Task: estimate the PBEsol result for titanium(IV) oxide [P3_121, No. 152] (biaxially strained by -2% in the (0001) plane).
Answer: cell volume per atom 19 A^3/atom
Measurements on unstrained TiO2 (P42/mnm) find a volume of 10.41 Å³/atom (diffraction).